Task: estimate the DFT-LDA result for Sc3CoPt2 in P4/mmm (at 4 GPa) (remark: doubtful).
Answer: maximum spin magnetic moment on a single atom 0.000 μ_B

Task: estimate the GGA-PBEsol result for Rb2CoF6 in Fm-3m (-3.6% uniaxial strain along [001], other dimensions held) (remark: doubtful).
Answer: E_strained − E_unstrained 1.984 meV per atom and σ_uniaxial (tensile > 0) -1.153 GPa

Task: estimate the PET-OMat-S (machine-learned potential) result for the Fe-Co-Pd compound FeCoPd6 in P4/mmm ((001)-plane biaxial strain: -2.25%, cell clamped out of plane).
Answer: E_strained − E_unstrained 13.64 meV per atom and mean biaxial stress (tension positive) -6.479 GPa

Task: estimate the HSE result for Fe2NiB in I-4 (+4.5% uniaxial strain along [100]).
Answer: calculated energy band gap 0.0 eV

Task: estimate the PBEsol+DMFT result for MnGa2SbO8 in Cmmm (under 15 GPa).
Answer: largest local d moment surviving at long times in the paramagnet 2.212 μ_B and largest instantaneous d-electron local moment 2.622 μ_B

Q: What does DFT-LDA give for Hf3Se4Te2 in C2/m (at 2 GPa)?
A: The density of electronic states g(E) within roughly 0.2 eV on either side of the Fermi level is 0.167 states/eV per atom.

Q: What does GGA-PBEsol give for Mn3Cr5Fe3Si5 (manganese chromium iron silicide) in R3m (+3% (0001) biaxial strain) (remark: doubtful)?
A: The magnetization M is 0.0 μB per atom.

Q: What does MS-B86bl give for Ti4GeC2P in P-6m2 (under uniaxial strain of +1% in the [11-20] direction)?
A: The calculated energy band gap is 0.0 eV.

Task: estimate the HSE result for the Li-Mn-Bi compound LiMnBi in P4/nmm (remark: not the ground state; doubtful: it includes the strain energy of another functional's geometry).
Answer: E_f -0.3 eV atom⁻¹

Q: What does HSE give for Hf2OCl5 in I4/mmm (+2% (001) biaxial strain)?
A: The calculated energy band gap is 0.0 eV.

Task: estimate the optPBE-vdW result for ZrPt4Se8Te2 in P3m1.
Answer: density of electronic states g(E) within roughly 0.4 eV on either side of the Fermi level 0.294 states/eV per atom

Task: estimate the r²SCAN result for Ta2Zn in Fmmm.
Answer: ρ 14.04 g/cm3, average nearest-neighbor distance ⟨d_NN⟩ 2.788 Å, length of lattice vector a 3.564 Å, lattice constant b 4.316 Å and average nearest-neighbor distance at the 12-coordinate Zn site 2.876 Å

Task: estimate the GGA-PBEsol result for CdO in P63mc.
Answer: volume per atom 16 A^3/atom
Measurements on CdO (Fm-3m) find a volume of 12.95 Å³/atom (diffraction).

Task: estimate the GGA-PBEsol result for the V-Ni compound V2Ni3 in Cmcm.
Answer: E_f -0.2 eV atom⁻¹

Task: estimate the HSE result for Sc3Y2Ga2N7 (scandium yttrium gallium nitride) in R3m (under 3 GPa).
Answer: calculated E_g^dir 2.075 eV

Task: estimate the N12 result for C7H7NO3S in P-1 (remark: doubtful: it includes the strain energy of another functional's geometry).
Answer: E_f -0.2 eV atom⁻¹